VTiHf2O8 (Cm); r2SCAN; volume 13.1 Å³ per atom
ordered PtGe0.5Si0.5 (Pmc21), +3% isotropic strain within the (001) plane; PBE; volume 16.6 Å³ per atom
ReMgSr2Se6 (Fm-3m); r2SCAN; volume 25.6 Å³ per atom
2H AlCu3 martensite; EAM (force field); volume 12.4 Å³ per atom
Ni4Co2FeMn (Pmm2), -1% uniaxial strain parallel to [100]; MACE-MPA-0 (machine-learned potential); volume 11.3 Å³ per atom
cubic PbCsCl3 (Pm-3m); SevenNet-l3i5 (machine-learned potential); volume 37.8 Å³ per atom [observed: volume = 35.22 Å³/atom (diffraction)]
InSc2YN4 (P4mm), -2.25% isotropic strain within the (001) plane; r2SCAN; volume 12.4 Å³ per atom
Sc3Ga2N5 (I4/mmm); PBEsol; volume 10.6 Å³ per atom
PdTaGe (P4/nmm); r²SCAN+rVV10; volume 16.7 Å³ per atom
HgCd3Se2Te2 (Pmm2), -2% isotropic strain within the (001) plane; MACE-MPA-0 (machine-learned potential); volume 33.1 Å³ per atom
PtSSe (C2/m), -1.6% biaxial strain in the (001) plane; LDA; volume 17.7 Å³ per atom
AlLa2As3 (P-6m2), under 2 GPa pressure; PET-OMAD-S (machine-learned potential); volume 24.7 Å³ per atom
Ga3AlN2P2 (Cm), -1.6% uniaxial strain along [010]; PET-OMat-S (machine-learned potential); volume 15.6 Å³ per atom
Ag2PtCeMg4 (R-3m), -0.5% uniaxial strain parallel to [11-20]; PBEsol; volume 20.4 Å³ per atom
W3MoO12 (P4mm), +1.5% biaxial strain in the (001) plane; PBEsol; volume 14.2 Å³ per atom
PbCsBr3 (I4/mcm); PBEsol; volume 39.2 Å³ per atom [observed: PbCsBr3 (Pnma): volume = 39.66 Å³/atom (293 K, diffraction)]